formula & space group & system & theory & remark & result & measured \\
\hline
ZrHfS3Se & Pm, No. 6 & - & HSE06+D3 & - & calculated electronic band gap 1.55 eV & - \\
GaTi3N & P4/mbm, No. 127 & - & DFT (LDA) & doubtful: it includes the strain energy of another functional's geometry & ΔHf -1.22 eV/atom & - \\
CsRbOsO4 & I-4 & - & DFT (r2SCAN) & without LO-TO splitting & maximum zone-center phonon frequency (no LO-TO splitting) 895 1/cm & - \\
HfK2Cl2I4 & C2/m, No. 12 & - & hybrid DFT (HSE06) & - & calculated electronic band gap 3.02 eV & - \\
GaP & P42/mnm & - & DFT (LDA) & - & volume per atom 20.7 Å³/atom & GaP (F-43m): volume = 20.24 Å³/atom (diffraction) \\
zinc-blende boron monophosphide & - & -1.2% uniaxial strain along [001] & TASK & - & calculated Eg (direct) 3.440 eV & BP (F-43m): smallest direct gap = 4.25 eV (film, photo- and electroreflectance) \\
Al3GaSc2P6 & P31m, No. 157 & - & DFT (LDA) & - & volume per atom 21.6 Å³/atom & - \\
BiNi6V & P4/mmm, No. 123 & - & SevenNet-0 (machine-learned potential) & - & softest optical mode frequency at q = 0 (negative if unstable) 77.34 1/cm & - \\
AgCs2Cl & P4/mmm, No. 123 & - & GW (G₀W₀@r2SCAN) & - & calculated Eg (direct) 2.856 eV & - \\
Ge4TeSeS4 & P1 & - & DFT (r2SCAN) & doubtful & hole effective mass (harmonic mean over directions) 1.038 m₀ & - \\
PbSn3Rh2 & Fmm2, No. 42 & at 6 GPa & r2SCAN+SOC & - & volume per atom 19.4 Å³/atom & - \\
nickel monoboride & Cmcm, No. 63 & - & DFT (r2SCAN) & - & density of states within about 0.2 eV of the Fermi energy 0.269 states/eV per atom; average electron speed at the Fermi level 4.826 10⁵ m/s & - \\
Ga3B2P5 & Imm2, No. 44 & - & SevenNet-0 (machine-learned potential) & - & compression modulus 84 GPa & - \\
ZnCuAgSc & F-43m, No. 216 & - & hybrid DFT (HSE06) & - & second-order elastic constant C44 36.95 GPa; Hill-averaged Poisson ratio 0.382; polycrystalline longitudinal sound velocity 4.179 km s⁻¹; shear sound speed (polycrystalline) 1.827 km s⁻¹; Debye temperature from elastic constants 241.4 K & - \\
PbSiO4 & P2/c, No. 13 & - & hybrid DFT (HSE06) & - & calculated electronic band gap 2.20 eV & - \\
Cd4BeS2Se3 & Imm2, No. 44 & - & DFT (PBEsol) & - & calculated electronic band gap 0.85 eV & - \\
GeIBr & C2/m, No. 12 & - & rVV10 & - & volume per atom 33.5 Å³/atom & - \\
Sn2AuAg3 & P-3m1, No. 164 & - & DFT (PBEsol) & - & volume per atom 19.4 Å³/atom & - \\
HfTi2Te6 & P-31m & - & HSE06+D3(BJ) & - & softest optical mode frequency at q = 0 (negative if unstable) 76.51 1/cm & - \\
AlPd & Pmmn, No. 59 & on the lattice of NiAl & hybrid DFT (HSE06) & without LO-TO splitting & maximum zone-center phonon frequency (no LO-TO splitting) 434 1/cm & - \\
BiSb3Se6 & Cm, No. 8 & - & rVV10 & - & average distance from the Se site to its first coordination shell 2.968 angstrom & - \\
In2Se & P-3m1 & -1% biaxial strain in the (11-20) plane & DFT (PBEsol) & - & softest optical mode frequency at q = 0 (negative if unstable) 86.96 1/cm & - \\
Ra2ZnSO6 & Fm-3m & - & hybrid DFT (HSE06) & - & softest optical mode frequency at q = 0 (negative if unstable) -115.9 1/cm & - \\
lautite (CuAsS) & - & - & hybrid DFT (HSE06) & - & volume per atom 19.6 Å³/atom & volume = 19.35 Å³/atom (298 K, diffraction) \\